First-principles data

Compound, Space group, Case, Method, Remark, Result, measured
tetragonal intermetallic AgZn, "P4/mmm, tetragonal", initially P4/mmm, DFT (PBEsol), -, bulk modulus 114 GPa, -
hexagonal intermetallic AgIn, "P-6m2, hexagonal", +4.5% isotropic strain within the (0001) plane, DFT (PBEsol), -, strain normal to the (0001) plane -4.060 %, -
tetragonal CdCu2GeTe4, "I-4, tetragonal", -0.75% isotropic strain within the (110) plane, PET-OMAD-S (machine-learned potential), -, volume 28.0 Å³/atom, -
trigonal yttrium gallium nitride YGaN2, "P3m1, trigonal", -, DFT (PBE), -, volume 15.1 Å³/atom, -
tetragonal cesium manganese phosphide CsMn2P2, "I4/mmm, tetragonal", ferromagnetic, DFT-LDA, -, density of states within about 0.4 eV of the Fermi level 0.651 states/eV per atom; spin polarisation near the Fermi level -61.55 %; largest spin moment on one atom 1.989 μB, "CsMn2P2 (I4/mmm): ordered moment 2.94 μB (for Mn, at 3.5 K, by neutron diffraction, on a powder)"
AgAuSn, I4mm, -, LDA (VWN), -, density of states within about 0.2 eV of the Fermi level 0.265 states/eV per atom, -
CdZnTe2, P-4m2, -0.8% uniaxial strain along [001], Stillinger-Weber (force field), -, volume 31.0 Å³/atom, -
orthorhombic GePbSSe, "Pmn21, orthorhombic", -, DFT (PBEsol), -, electron effective mass 0.14 m_e, -
hexagonal scandium cobalt telluride Sc6CoTe2, "P-62m, hexagonal", -, DFT (PBEsol), -, formation energy -0.71 eV/atom, -
rhombohedral intermetallic RhCo, "R-3m, rhombohedral", -, DFT-LDA, not the ground state, volume 11.8 Å³/atom, -
tetragonal intermetallic CaBi2Pb, "P4/mmm, tetragonal", -, BLYP, -, density of states within about 0.2 eV of the Fermi level 0.607 states/eV per atom; elastic constant C11 39.93 GPa; elastic constant C12 32.25 GPa; elastic constant C13 30.06 GPa; elastic constant C33 48.79 GPa; elastic constant C44 9.96 GPa, -
trigonal vanadium molybdenum nitride VMo3N4, "P-3m1, trigonal", -1% isotropic strain within the (0001) plane, DFT (PBEsol), -, "density of states within about 0.2 eV of the Fermi level 0.403 states/eV per atom; energy relative to the unstrained cell 4.758 meV/atom; mean in-plane stress, positive in tension -7.817 GPa", -
tetragonal scandium indium nitride ScInN2, "P4/mmm, tetragonal", -, DFT-LDA, without LO-TO splitting, highest zone-center phonon 523 cm-1, -
monoclinic indium aluminum nitride InAlN2, "Cm, monoclinic", -, DFT (PBEsol), -, volume 12.8 Å³/atom, -
FeB-type SiTi, "Pnma, orthorhombic", -, DFT (PBE), -, volume 14.9 Å³/atom, -
monoclinic lithium cobalt oxide LiCo3O6, "C2/m, monoclinic", -, HSE06 hybrid DFT, -, largest spin moment on one atom 1.018 μB, -
rock salt SbSc, -, uniaxially strained by +1% along [001], SevenNet-0 (machine-learned potential), without LO-TO splitting, highest zone-center phonon 137 cm-1, -
rhombohedral PbSeTeZn, "R3m, rhombohedral", -, PET-MAD-S 1.6 (machine-learned potential), -, volume 29.2 Å³/atom, -
tetragonal CCu2N2, "I4/mmm, tetragonal", -, WC, -, electron effective mass 0.69 m_e, -
tetragonal cesium scandium fluoride CsScF4, "I-4m2, tetragonal", -, SevenNet-l3i5 (machine-learned potential), without LO-TO splitting, highest zone-center phonon 562 cm-1, -
Mg6ZnO7, R-3m, +1% uniaxial strain along [11-20], HSE06+D4, -, theoretical smallest direct gap 5.341 eV, -
trigonal copper indium selenide CuInSe2, "P3m1, trigonal", -, PET-MAD-S 1.6 (machine-learned potential), -, elastic constant C44 11.16 GPa; Poisson's ratio (Hill average) 0.351; longitudinal speed of sound in a polycrystal 3.732 km/s; transverse speed of sound in a polycrystal 1.789 km/s; elastic Debye temperature 206.1 K, "CuInSe2 (I-42d): Poisson's ratio 0.35 (polycrystal, 295 K, from pulse-echo speeds of sound); CuInSe2 (chalcopyrite, I-42d): Debye temperature 221.9 K; CuInSe2 (diamond-like, I-42d): longitudinal speed of sound 3.77 km/s (literature experiment), transverse speed of sound 2.1 km/s (literature experiment)"
tetragonal intermetallic RhAl2, "P4/mmm, tetragonal", -, revPBE, -, elastic constant C13 69.23 GPa; elastic constant C33 303.2 GPa; elastic constant C44 55.47 GPa, -
monoclinic hafnium zirconium carbide Hf7ZrC8, "C2/m, monoclinic", -, DFT-LDA, -, density of states within about 0.4 eV of the Fermi level 0.141 states/eV per atom, -